DFT results

Compound  Space group  Method  Elastic constant C44 [GPa]  Poisson's ratio (Hill average)  Longitudinal speed of sound in a polycrystal [km/s]  Transverse speed of sound in a polycrystal [km/s]  Elastic Debye temperature [K]  measured
Sc₂AlN₃  #139  PET-OMat-S (machine-learned potential)  173.7  0.192  9.878  6.096  909.4  -
B2 CoAl  Pm-3m  GGA-PBEsol  153.0  0.249  7.480  4.325  636.3  Debye temperature = 630 K (calorimetric, adiabatic low-temperature calorimetry)
NiMo₂  #139  PET-OMat-S (machine-learned potential)  40.15  0.395  5.389  2.245  311.8  -
Cu₂AlGaO₄  #164  SevenNet-l3i5 (machine-learned potential)  32.46  0.327  6.707  3.399  513.6  -